Simulation summary

According to r2SCAN+rVV10, ZrCl4 in P2/c, #13 (uniaxially strained by -2% along [100]) (remark: doubtful) has an electron effective mass m* of 3.15 m0.

At the DFT (PBEsol) level, ordered PbZr0.5Ti0.5O3 in P4mm, #99 shows a lowest q = 0 optical phonon frequency ν_opt (minus sign if imaginary) of -32.97 1/cm, an average ε∞ of 6.736, a polarization-averaged long-wavelength refractive index of 2.595 and a birefringence n∥ − n⊥ relative to the optic axis of -0.081. Experimentally, PbZr0.5Ti0.5O3 (alloy, P4mm) has a refractive index of 2.54 (film, ellipsometry at 633 nm). Experimentally, PbZr0.5Ti0.5O3 (perovskite, P4mm) has an electronic permittivity of 5.64 (film, spectroscopic ellipsometry).

According to DFT (PBE), TiWO5 in I4mm, #107 (pressurized to 12 GPa) has a calculated lowest direct bandgap of 0.961 eV.

According to PBE+D3(BJ), CdGa2GeO6 in P-3m1, #164 has a cell volume per atom of 12.0 Å^3/atom.

At the r2SCAN meta-GGA level, Lu2ScAlO6 in I4/m, #87 (pressurized to 8 GPa) shows a (V − V0)/V0 of -3.773 %.

According to RPBE, Ti in Fm-3m has a DOS within ~0.4 eV of EF of 1.679 states/eV per atom.

According to PBE+D3(BJ), NbW3S8 in P-6m2, #187 ((0001) biaxial strain, ε = +2.4%) has a strain-induced change in total energy of 16.92 meV atom⁻¹ and an average in-plane stress (σxx + σyy)/2 (tensile > 0) of 6.303 GPa.

According to DFT (PBEsol), ordered In0.25Ga0.75P in R3m, #160 ((0001) biaxial strain, ε = -3%) has a directionally averaged hole effective mass (harmonic mean) of 0.259 m0, a strain-induced change in total energy of 22.60 meV atom⁻¹ and an average in-plane stress (σxx + σyy)/2 (tensile > 0) of -5.774 GPa.

At the DFT-LDA level, Ga2PAs in P3m1 (on the lattice of In2PAs) shows a K0 of 22 GPa.

At the r2SCAN meta-GGA level, delta-TiN (ε = +1.5% along [110], all other strain components zero) shows a calculated band gap of 0.00 eV. In the lab, unstrained TiN (rock-salt (B1), Fm-3m) shows a band gap of 0 eV (a metal, no gap).

According to PBE+D4, InBSb2 in P-4m2, #115 ((100) biaxial strain, ε = +3%) has a cell volume per atom of 26.5 Å^3/atom.

According to DFT (PBEsol), ordered Sc0.5Al0.5N in P-4m2, #115 has a lowest q = 0 optical phonon frequency ν_opt (minus sign if imaginary) of 268.6 1/cm, an average ε∞ of 5.971, a polarization-averaged long-wavelength refractive index of 2.444 and a birefringence n∥ − n⊥ relative to the optic axis of 0.037.

At the DFT (PBEsol) level, Ba2ZrSnO6 in P4/mmm, #123 ((110) biaxial strain, ε = +3.6%) shows an electron effective mass m* of 0.39 m0.

According to r2SCAN meta-GGA, ScCu3Se3 in R-3, #148 ((0001) biaxial strain, ε = +1.5%) has an electron effective mass m* of 1.12 m0.

According to MACE-MPA-0 (machine-learned potential), La2FeAlO6 in P4/mmm, #123 has a C44 of 107.1 GPa.

At the PBE+U level, BaIn2V4O12 in I-4 shows a formation energy from the elements of -2.30 eV per atom.

At the DFT (PBE) level, Mg6Mn16Ge6Si in Fm-3m, #225 shows a net spin moment of 1.39 μB per atom.

According to DFT (PBE), WVC2 in Pmm2 (-2.25% biaxial strain in the (100) plane) has a DOS within ~0.2 eV of EF of 0.705 states/eV per atom, an average band velocity magnitude at EF of 3.144 10⁵ m/s, a strain-induced change in total energy of 22.66 meV atom⁻¹ and an average in-plane stress (σxx + σyy)/2 (tensile > 0) of -16.74 GPa.

According to DFT (PBE), ordered Sn0.2Si0.8C in R3m, #160 has a directionally averaged hole effective mass (harmonic mean) of 0.613 m0.

According to GW (G0W0@PBE), SnTi3S8 in P-4, #81 has a calculated lowest direct bandgap of 2.734 eV.

According to DFT (PBE), Fe2CoPd in R3m (on the lattice of Fe2CoNi) (remark: doubtful) has a spin polarisation in the vicinity of the Fermi level of -43.42 %.

At the DFT (PBE) level, RbO4I in F-43m, #216 shows a C11 of 10.77 GPa, a C12 of 7.97 GPa and a C44 of -0.06 GPa.

At the WC level, Sr2TiMnO6 in P4/mmm, #123 (remark: not the ground state) shows a maximum local spin moment of 2.607 μB.

According to SevenNet-0 (machine-learned potential), IrCo2Pt in I-4m2, #119 ((100) biaxial strain, ε = +0.5%) has a cell volume per atom of 13.1 Å^3/atom.